1. rhombohedral Zr3Te2S (space group R32), (10-10) surface plane, 5.5 Å thin film: PBEsol work function 3.98 eV
2. IrTe2 (space group Pa-3), (001) surface, 6.5 Å film: PBE work function 4.57 eV; vs lab value: IrTe2 (P-3m1): work function = 5.3 eV (single crystal, (001) face, 298 K, photoemission secondary-electron edge)
3. hexagonal HfN (space group P6_3/mmc), (10-10) surface plane, 8.1 Å thin film: PBEsol work function 3.80 eV; vs lab value: HfN (Fm-3m): work function = 3.7 eV
4. orthorhombic IrMoO5 (space group Amm2), (010) surface plane, 3.9 Å thin film: PBE work function 5.77 eV
5. tetragonal PtCdSb3 (space group I4mm), sheet, 3 monolayers: LDA (remark: doubtful) work function 4.53 eV
6. tetragonal Hf5C2N3 (space group I4/mmm), (110) surface plane, 4.5 Å thin film: PBE work function 2.58 eV
7. monoclinic ordered NiGe0.5Si0.5 (space group P2_1), (100) surface plane, 9.3 Å thin film: PBEsol work function 4.66 eV
8. Sn2Ge2H, sheet, Cl substituted for the outermost H atoms: rVV10 work function 6.23 eV
9. orthorhombic ordered Ta0.5Nb0.5P (space group Pmm2), (010) surface plane, 11.6 Å thin film: r2SCAN work function 4.67 eV
10. orthorhombic ordered Zr0.5Ti0.5C (space group Pmmn), (010) surface plane, 9.1 Å thin film: PBEsol work function 4.24 eV
11. TiNiGe2 (space group Pmn21), (100) surface, 9.7 Å film: r2SCAN work function 4.36 eV
12. MnP-type NiSi (space group Pnma), (100) surface, 5.2 Å film: revPBE work function 4.83 eV; vs lab value: NiSi (Pnma): work function = 4.82 eV
13. monoclinic Au2Cu5 (space group C2/m), (100) surface plane, 13.1 Å thin film: PBE work function 4.68 eV
14. PtSe2, Sb_Se in a sheet, doped with 4.17% antimony: PBEsol (remark: doubtful) work function 5.48 eV
15. tetragonal BaFe2P2 (space group I4/mmm), (101) surface plane, 7.2 Å thin film: PBEsol (remark: doubtful) work function 4.22 eV
16. monoclinic NiFe (space group C2), (100) surface plane, 4.0 Å thin film: r2SCAN work function 4.98 eV